Calculated properties

## hexagonal antiperovskite Ba3SbN
r2SCANh results
computed least direct gap: 1.60 eV
computed band gap with spin-orbit coupling: 1.49 eV
density: 5.46 g/cm³
energy above competing phases: -122 meV/atom

## magnesium zirconate (MgZrO3) [R3c]
r2SCAN+rVV10 results
magnetic moment: 0.00 μB/atom

## LiLaO2 [P2_1/c]
HSE06 hybrid DFT results
computed least direct gap: 5.47 eV
computed band gap with spin-orbit coupling: 5.18 eV

## Zr4Cu3As8 [P-42m]
r2SCAN meta-GGA results
bulk modulus: 116 GPa

## PtIn12V3O28 [P1]
r2SCAN meta-GGA results
largest atomic moment: 0.27 μB
magnetisation: 0.00 T
lead of parallel spins over the best other order: -3 meV per magnetic atom

## Zr2GaC [P6_3/mmc], dilute Si dopant
r2SCAN meta-GGA results
heat of solution of Si on C's site: 1.10 eV
heat of solution of Si on C's site at saturation: 2.58 eV
change of volume by one atom of Si on C's site: 13.7 Å³

## CaSbS2Br [Pnma]
r2SCAN+rVV10 results
computed band gap: 1.91 eV

## Mn3CoSi [P2_13], (210) face
r2SCAN meta-GGA results
surface energy: 2.08 J/m2

## Nb5W3 [P4/mmm], (110) face
r2SCAN meta-GGA results
work function: 4.60 eV

## K2SO4 [Pnma]
HSE06 hybrid DFT results
computed band gap: 7.14 eV

## MgSb2O4 [P42/mbc]
an optimally tuned hybrid (PBE-based) results
tuned share of exact exchange at short range: 27.3 %
spread of the Wannier function that it's tuned on: 1.04 Å²

## Pt9Ga3B4 [P-62c], (11-22) face
r2SCAN meta-GGA results
surface energy: 1.39 J/m2

## Sc8Te [P-62m]
r2SCAN+rVV10 results
elongation of the equilibrium shape: 1.06
flatness of the equilibrium shape: 1
share of the equilibrium shape on its main form of face: 24 %
mean surface energy of the equilibrium shape: 1.409 J/m²
formation energy of a 5 nm particle: -0.045 eV per atom
sphericity of the equilibrium shape: 0.98

## HfZr2Fe9 [P3m1]
r2SCAN meta-GGA results
magnetic moment: 1.59 μB/atom

## Cu2Mn3O8 [C2/m]
r2SCAN+U results
formation energy: -1.52 eV/atom

## (CH7N4)(C3H2O5N5) [P-1]
r2SCAN+rVV10 results
volume: 8.7 Å³/atom
measured: volume = 9.14 Å³/atom (150 K, diffraction)

## tetragonal barium tungstate
B3LYP, of the electrons alone, at long wavelengths results
refractive index: 1.752
birefringence: 0.005
measured: refractive index = 1.84 (tetragonal, at 1064 nm)

## Th5OsPt4 [I4/m], compare: mixture
DFT-LDA results
volume in LDA: 24.37 Å³ per atom
formation energy in LDA: -0.978 eV per atom

## CdSiAsP [Cc]
r2SCAN+D4 results
shear modulus: 38 GPa
Young's modulus: 99 GPa

## Sc2InTe4 [Cmcm]
r2SCAN+rVV10 results
shear modulus: 22 GPa
Young's modulus: 58 GPa

## sigma-Nb2Ir
r2SCAN+rVV10 results
volume: 16.6 Å³/atom

## Cs16Hg7SnI8Br24 [Cm]
HSE06 hybrid DFT results
formation energy: -1.36 eV/atom

## CaZn2F6 [P-31m]
r2SCAN+U, scaled to measurement results
energy of Mn²⁺'s emission from r2SCAN+U: 2.02 eV

## perovskite thulium cobaltite
r2SCAN+rVV10 results
volume: 9.8 Å³/atom
measured: volume = 10.13 Å³/atom (diffraction)

## Mg3CuAu4 [P4/mmm]
r2SCAN meta-GGA results
density: 11.50 g/cm³
energy above competing phases: 13 meV/atom
cohesive energy: 3.31 eV/atom
states at Fermi level: 0.27 per eV per atom

## Hf24Si15Sb [Imm2]
r2SCAN meta-GGA results
magnetic moment: 0.00 μB/atom

## Ba2MgAsP [Cmc21]
r2SCAN meta-GGA results
electronic permittivity by r2SCAN: 7.73

## Y4Al4O11 [P1]
r2SCAN meta-GGA results
magnetic moment: 0.00 μB/atom

## yttrium carbodiimide (Y2(CN2)3) [C2/m]
the study of doping limits (r2SCAN, against HSE06's band edges) results
n-type doping limit below the conduction-band bottom: -0.23 eV
p-type doping limit above the valence-band top: 1.18 eV
higher doping limit: 1.18 eV

## MnCo7Pd24 [Pm-3m]
r2SCAN meta-GGA results
magnetic moment: 0.85 μB/atom

## NASICON-type sodium titanium phosphate, treated as non-magnetic
HSE06 hybrid DFT results
computed least direct gap: 4.38 eV
density: 2.94 g/cm³

## Ca2GaSnN [P21/m]
r2SCAN meta-GGA results
shear modulus: 34 GPa
Young's modulus: 84 GPa